{"compound": "LaGeNO2", "space_group": "Pmma, orthorhombic", "method": "MACE-MPA-0 (machine-learned potential)", "lowest optical phonon frequency at Γ (imaginary shown as negative) [cm⁻¹]": -150.4}
{"compound": "Bi2FeAlO6", "space_group": "R3, rhombohedral", "system": "+3% uniaxial strain along [0001], other dimensions held", "method": "GGA-PBE", "remark": "doubtful", "mh* (harmonic average over directions) [m₀]": 5.463}
{"compound": "WMoO6", "space_group": "Pmm2, orthorhombic", "system": "+1.5% uniaxial strain along [100]", "method": "HSE06@PBE", "computed lowest direct band-gap energy E_dir [eV]": 2.364}
{"compound": "GaB3SbAs3", "space_group": "Ima2, orthorhombic", "system": "Cm order with 42% unlike pairs", "method": "HSE", "computed energy gap [eV]": 1.00}
{"compound": "Al3Sn", "space_group": "P63/mmc, hexagonal", "method": "PET-OMAD-S (machine-learned potential)", "Voigt–Reuss–Hill shear modulus [GPa]": 7.91, "Hill Young's modulus EH [GPa]": 22.77, "C11 [GPa]": 75.75, "C12 [GPa]": 59.17, "C13 [GPa]": 52.90, "C33 [GPa]": 90.70}
{"compound": "Mn2Ni2Ta2O9", "space_group": "P-3c1", "method": "r²SCAN", "computed k-mesh bandgap (can be wider than the actual bandgap, values under 0.1 eV given as 0) [eV]": 1.66}
{"compound": "cubic PbHfO3", "space_group": "Pm-3m, cubic", "measured": "PbHfO3 (Pbam): volume 13.97 Å³/atom (diffraction)", "method": "r²SCAN", "mean atomic volume [Å^3/atom]": 14.1}
{"compound": "Al3P2As", "space_group": "P3m1", "method": "GGA-PBEsol", "unit cell dimension a [angstrom]": 3.918, "length of lattice vector c [angstrom]": 9.596, "volumetric mass density [g/cm3]": 2.836, "mean NN distance [angstrom]": 2.382}
{"compound": "AuGa4", "space_group": "Ccce", "method": "GGA-PBEsol", "electronic DOS in a window of about ±0.4 eV centered on the Fermi energy [states/eV per atom]": 0.349}
{"compound": "orthorhombic tridymite (SiO2)", "space_group": "C2221, orthorhombic", "system": "+4.5% uniaxial strain along [010]", "measured": "SiO2 (C2221): a = 5.034, b = 8.755, c = 8.212 Å (diffraction, on the paper's own axes); unstrained SiO2 (α-tridymite, C2221): density 2.26 g/cm³", "method": "GGA-PBEsol", "unit cell dimension a [angstrom]": 4.989, "b [angstrom]": 9.269, "length of lattice vector c [angstrom]": 8.205, "volumetric mass density [g/cm3]": 2.103, "mean NN distance [angstrom]": 1.616, "minimum first-shell coordination distance d_min of Si [angstrom]": 1.611}
{"compound": "Mg2Cd3Te5", "space_group": "Imm2, orthorhombic", "method": "GGA-PBEsol", "mean atomic volume [Å^3/atom]": 33.6}
{"compound": "ZrTi3Si2Ge2", "space_group": "Pmmm", "system": "at 12 GPa", "method": "GGA-PBE", "unit cell dimension a [angstrom]": 3.678, "b [angstrom]": 4.292, "length of lattice vector c [angstrom]": 7.556, "volumetric mass density [g/cm3]": 6.074, "mean NN distance [angstrom]": 2.614}